First-principles data

When tetragonal Br5CsPb2 is calculated with r2SCANh, the calculated E_gap is 4.0 eV. In experiments on Br5CsPb2 (I4/mcm), the optical gap is 3.8 eV (powder, diffuse reflectance onset).

When BaCu2GeS4 in I-42m is calculated with HSE06, the calculated E_gap is 1.9 eV. Experimentally, BaCu2GeS4 (trigonal) has a band gap of 2.47 eV.

When Cu2P4Sr in I4/mmm, no. 139 is calculated with HSEsol, the calculated E_gap is 0.0 eV.

We ran HSE06 on BiLuTe3 in R3m, no. 160 and found that its calculated E_gap is 1.5 eV.

When MnNi2Ta in I-4m2, no. 119 is calculated with r2SCAN, the calculated E_gap is 0.0 eV.

When O6OsScSr2 in Cmc2_1, no. 36 is calculated with r2SCAN, the calculated E_gap is 1.3 eV.

We ran r2SCAN on As2FeKNi in Pmma, no. 51 and found that its calculated E_gap is 0.0 eV.

When KAgHgS2 in I-4m2 is calculated with HSE06, the calculated E_gap is 1.1 eV.

When alpha-NaO3V in C2/c, no. 15 is calculated with r2SCAN+U, the calculated E_gap is 3.6 eV. Measurements on it find a band gap of 3.1 eV (powder, 295 K, diffuse reflectance).

We ran PBE on Al2RhSr in Cmcm, no. 63 and found that its calculated E_gap is 0.0 eV.

We ran HSE06 on Mo2Nb2O11 in C2/m, no. 12 and found that its calculated E_gap is 2.0 eV.

We ran r2SCAN on Cl4Cr2NiS2 in P-1, no. 2 and found that its calculated E_gap is 1.5 eV.